DFT results

orthorhombic YScRhPd (Imm2, #44) was studied in PET-MAD-S 1.6 (machine-learned potential), where its volume equals 19.0 A^3/atom.
Within EAM (force field), hexagonal Cu7Au (P-6m2, #187) is found to have a volume of 12.4 A^3/atom.
Within HSE, monoclinic Sc2Co2RhSn2 (Cm, #8) is found to have a volume of 16.7 A^3/atom.
orthorhombic MgPb2S3 (Immm, #71) was studied in MACE-MPA-0 (machine-learned potential), where its volume equals 24.1 A^3/atom.
Within HSE06+D3, rhombohedral LuOBr (R-3m, #166) is found to have a volume of 20.2 A^3/atom. Measurements on LuOBr (P4/nmm) find a volume of 19.73 Å³/atom (293 K, diffraction).
MnS2 (P-3m1) was studied in r2SCAN+rVV10, where its volume equals 18.3 A^3/atom. Experiment gives MnS2 (Pa-3) a volume of 18.76 Å³/atom (diffraction).
Within GGA-PBEsol, rhombohedral ordered Ba3Mo1.5W0.5O9 (R3, #146) is found to have a volume of 14.5 A^3/atom.
Within HSE, trigonal Sr5V4O15 (P-3m1, #164) is found to have a volume of 11.8 A^3/atom.
monoclinic Hg2MgZn3SSe5 (Cm, #8) was studied in PET-OMAD-S (machine-learned potential), where its volume equals 24.4 A^3/atom.
Within r²SCAN, MoW2Pt6Cu3 (Cmmm) is found to have a volume of 14.3 A^3/atom.
Within SevenNet-0 (machine-learned potential), BaMgY2O5 (Immm) is found to have a volume of 14.2 A^3/atom.
Within MACE-MPA-0 (machine-learned potential), α-quartz GeO2 is found to have a volume of 14.4 A^3/atom. Experimentally, it has a volume of 13.54 Å³/atom (298 K, diffraction).